DFT results

| Formula | Space group | Method | Remark | ΔE$_{f}$ [eV/atom] | measured |
|---|---|---|---|---|---|
| trigonal C$_{2}$MoV | #164 | MACE-MPA-0 (machine-learned potential) | - | -0.16 | - |
| AuCuGe2 | P-3m1 | PBE | - | 0.03 | - |
| YPtSb | F-43m | PBEsol | - | -1.24 | - |
| tetragonal BeLiP | #129 | PET-OMAD-S (machine-learned potential) | - | -0.60 | - |
| orthorhombic CSiTa$_{2}$ | #25 | PBE | - | -0.18 | - |
| In2ScN3 | P-3m1 | PBE | - | -0.42 | - |
| cubic S$_{4}$TaTl$_{3}$ | #217 | MACE-MPA-0 (machine-learned potential) | - | -0.70 | - |
| cubic Nb$_{2}$TaTi | #225 | r²SCAN+SOC | - | 0.05 | - |
| tetragonal Mo$_{2}$W$_{3}$ | #139 | SevenNet-0 (machine-learned potential) | - | -0.01 | - |
| cubic CaSi$_{2}$ | #225 | WC | doubtful: it includes the strain energy of another functional's geometry | 0.43 | CaSi2 (6-layer polytype, R-3m): formation enthalpy = -113.4 kJ/mol (powder, 298 K, Knudsen effusion mass spectrometry and microbalance) |
| tetragonal NRuW | #129 | PET-OMAD-S (machine-learned potential) | - | -0.19 | - |
| hexagonal Au$_{2}$PdSn | #187 | MACE-MPA-0 (machine-learned potential) | - | -0.02 | - |